Computed values

intermetallic CoFe [P3̄m1, #164]
functional: GGA-PBEsol
lattice constant a: 3.953 Å
length of lattice vector c: 9.706 Å
crystal density: 8.709 g cm⁻³
average nearest-neighbor distance: 2.398 Å
lab value: CoFe (wairauite, Pm-3m): density 8.2 g/cm³

intermetallic Ni₃Cu₄ [R3m, #160]
functional: GGA-PBEsol
lattice constant a: 2.480 Å
length of lattice vector c: 42.78 Å
crystal density: 9.404 g cm⁻³
average nearest-neighbor distance: 2.468 Å

ordered Mg₁.₅Zn₀.₅Au [Cmmm, #65]
functional: r²SCAN
lattice constant a: 4.480 Å
cell parameter along the b axis: 13.51 Å
length of lattice vector c: 3.432 Å
crystal density: 8.506 g cm⁻³
average nearest-neighbor distance: 2.799 Å

C₄H₁₂Br₆O₄Ta₂ [P1̄, #2]
functional: r2SCAN+D3(BJ)
lattice constant a: 6.456 Å
cell parameter along the b axis: 7.257 Å
length of lattice vector c: 9.300 Å
crystal density: 3.901 g cm⁻³
average nearest-neighbor distance: 1.494 Å
minimum first-shell distance around O: 1.407 Å
lab value: a = 6.51, b = 7.174, c = 9.206 Å (100 K, X-ray diffraction, on the paper's own axes)

Pb₄AtI₇ [Cm, #8]
functional: r2SCAN+rVV10
lattice constant a: 29.47 Å
cell parameter along the b axis: 4.566 Å
length of lattice vector c: 7.905 Å
crystal density: 6.246 g cm⁻³
average nearest-neighbor distance: 3.242 Å
conventional-cell β: 105.6 °

magnesium manganese molybdenum oxide (MgMnMo₂O₈) [P2, #3], +0.5% equibiaxial strain in (010)
functional: HSE
lattice constant a: 4.775 Å
cell parameter along the b axis: 5.714 Å
length of lattice vector c: 4.935 Å
crystal density: 4.922 g cm⁻³
average nearest-neighbor distance: 1.853 Å
minimum first-shell distance around O: 1.764 Å

aluminum arsenate (AlAsO₄) [C222₁, #20], -3% equibiaxial strain in (001)
functional: HSE
lattice constant a: 7.088 Å
cell parameter along the b axis: 7.095 Å
length of lattice vector c: 7.273 Å
crystal density: 3.013 g cm⁻³
average nearest-neighbor distance: 1.687 Å
minimum first-shell distance around O: 1.675 Å
lab value: unstrained AlAsO4 (P3121): density 3.25 g/cm³

In2O3 [Pbcn]
functional: r²SCAN
lattice constant a: 7.991 Å
cell parameter along the b axis: 5.527 Å
length of lattice vector c: 5.621 Å
crystal density: 7.427 g cm⁻³
average nearest-neighbor distance: 2.146 Å
minimum first-shell distance around O: 2.139 Å
lab value: a = 7.929, b = 5.482, c = 5.59 Å (powder, on the paper's own axes); In2O3 (D5_3, Ia-3): density 7.179 g/cm³

inverse spinel magnesium orthotitanate [Imma, #74], +3% equibiaxial strain in (001)
functional: GGA-PBEsol
lattice constant a: 6.106 Å
cell parameter along the b axis: 6.139 Å
length of lattice vector c: 8.167 Å
crystal density: 3.481 g cm⁻³
average nearest-neighbor distance: 1.979 Å
minimum first-shell distance around Ti: 1.915 Å
lab value: unstrained Mg2TiO4 (Fd-3m): density 3.52 g/cm³ (single crystal, synthetic octahedral crystals, specific gravity)

iridium gold sulfide (IrAuS₄) [P2/m, #10]
functional: HSE
lattice constant a: 4.534 Å
cell parameter along the b axis: 3.551 Å
length of lattice vector c: 7.023 Å
crystal density: 7.601 g cm⁻³
average nearest-neighbor distance: 2.279 Å
conventional-cell β: 91.11 °

calcium thiosilicate (Ca₂SiS₄) [P2₁/m, #11]
functional: HSE
lattice constant a: 6.449 Å
cell parameter along the b axis: 6.600 Å
length of lattice vector c: 7.728 Å
crystal density: 2.505 g cm⁻³
average nearest-neighbor distance: 2.315 Å
conventional-cell β: 107.6 °

B₇NP₆ [I4̄m2, #119], +3% equibiaxial strain in (001)
functional: r²SCAN
lattice constant a: 3.224 Å
length of lattice vector c: 30.43 Å
crystal density: 2.893 g cm⁻³
average nearest-neighbor distance: 1.936 Å
minimum first-shell distance around B: 1.823 Å
longest center-to-vertex distance in the B coordination polyhedron: 1.969 Å

Sn₆Se₅Te [P3̄m1, #164]
functional: r²SCAN
lattice constant a: 4.299 Å
length of lattice vector c: 21.02 Å
crystal density: 6.094 g cm⁻³
average nearest-neighbor distance: 3.026 Å

SeTe [C2/m, #12]
functional: r2SCAN+D3(BJ)
lattice constant a: 5.960 Å
cell parameter along the b axis: 8.821 Å
length of lattice vector c: 4.872 Å
crystal density: 5.649 g cm⁻³
average nearest-neighbor distance: 2.586 Å
conventional-cell β: 108.5 °

hafnium germanate (HfGeO₄) [P4̄m2, #115]
functional: r²SCAN
lattice constant a: 3.414 Å
length of lattice vector c: 5.391 Å
crystal density: 8.329 g cm⁻³
average nearest-neighbor distance: 1.931 Å

rhombohedral BiAlO₃ [R3c, #161], -0.5% equibiaxial strain in (112̄0)
functional: HSE
lattice constant a: 5.348 Å
length of lattice vector c: 13.29 Å
crystal density: 8.562 g cm⁻³
average nearest-neighbor distance: 1.947 Å
minimum first-shell distance around Bi: 2.270 Å
longest center-to-vertex distance in the Bi coordination polyhedron: 2.537 Å
lab value: unstrained BiAlO3 (R3c): a = 5.375, c = 13.391 Å (powder); unstrained BiAlO3 (perovskite, R3c): density 8.201 g/cm³ (from unit-cell volume)